Computed values

1. trigonal SrNb2S6 (space group P-31m): BLYP theoretical band gap 1.0 eV
2. trigonal ZrTiVN3 (space group P-3m1), P-3m1 configuration, 0% heteroatomic pairs: rSCAN (remark: doubtful: it includes the strain energy of another functional's geometry) formation energy -1.7 eV per atom
3. tetragonal Rb2MnCl4 (space group I4/mmm): rSCAN theoretical band gap 2.7 eV
4. LiGaGeSe4 (space group I-4): GAM hole mass (harmonic mean over directions) 0.562 m_e
5. rhombohedral TaSeS (space group R3m), R3m configuration, 30% heteroatomic pairs: mBEEF (remark: doubtful: it includes the strain energy of another functional's geometry) energy relative to the R3m order with 15% unlike pairs -0.785 meV/atom
6. monoclinic SbB3N4 (space group Cm), constrained to the AlB3N4 lattice: HLE17 mean electron effective mass 0.66 electron masses
7. Cs4MgAs2 (space group R-3m): SevenNet-0 (machine-learned potential) (remark: without LO-TO splitting) highest zone-center phonon frequency 313 cm⁻¹
8. HfTiMo2Si4 (space group Pmm2), at 6 GPa: AM05 density of states within about 0.2 eV of the Fermi level 0.438 states/eV per atom
9. tetragonal Mg4CuO5 (space group I4/m): HSE06 hybrid DFT net magnetic moment 0.1 μB per atom
10. hexagonal NiCo6Ge (space group P-6m2): DFT-LDA (remark: without LO-TO splitting) highest zone-center phonon frequency 305 cm⁻¹
11. orthorhombic BiFeO3, at 4 gigapascals: DFT (PBEsol) (remark: not the ground state; doubtful) volume 11 Å³ per atom [experiment: BiFeO3 (R3c) at ambient pressure: volume 12.36 Å³/atom (296 K, diffraction)]
12. tetragonal WAl8 (space group I4/mmm), -1% isotropic strain within the (001) plane: r2SCAN+rVV10 theoretical band gap 0.0 eV
13. triclinic C12H4I4Se2S4 (space group P-1), at 4 gigapascals: HSE06 hybrid DFT theoretical band gap 0.2 eV
14. monoclinic UCd2O5 (space group C2/c), +1% isotropic strain within the (001) plane: HISS+SOC theoretical smallest direct gap 4.506 eV, hole mass (harmonic mean over directions) 2.513 m_e
15. trigonal HfTiVTe6 (space group P3m1), +0.8% isotropic strain within the (0001) plane: DFT-LDA net magnetic moment 0.1 μB per atom
16. triclinic SnC2N2Se2 (space group P-1), at 3 gigapascals: MS1 (remark: doubtful) hole mass (harmonic mean over directions) 0.754 m_e
17. Ir2AlB (space group Cmcm): PET-OMat-S (machine-learned potential) lowest optical phonon at the zone centre (negative if imaginary) 72.60 cm⁻¹
18. Ti2CrPt9 (space group P4/mmm): r2SCAN meta-GGA (remark: doubtful: it includes the strain energy of another functional's geometry) formation energy -0.7 eV per atom
19. Sr2AgO2Br (space group R-3m): WC formation energy -2.1 eV per atom
20. orthorhombic ZnInPO (space group Pmc21), ε_[100] = -1.5%, uniaxial: CHGNet 0.3.0 (machine-learned potential) (remark: doubtful: it relaxed to a cell whose proportions differ from the given one's by over 8%) energy relative to the unstrained cell 0.482 meV/atom, uniaxial stress, positive in tension -0.554 GPa
21. monoclinic Pt2Ni3Al5 (space group C2/m), -1.5% isotropic strain within the (001) plane: r2SCAN meta-GGA volume 13 Å³ per atom
22. trigonal ordered TiW0.5Mo0.5Co4 (space group P3m1): r2SCAN+rVV10 (remark: doubtful) volume 12 Å³ per atom
23. tetragonal YZr4Mn5 (space group P4/mmm): r2SCAN meta-GGA net magnetic moment 1.0 μB per atom
24. tetragonal Sn3CoNi12 (space group P4/mmm): DFT (PBEsol) formation energy -0.2 eV per atom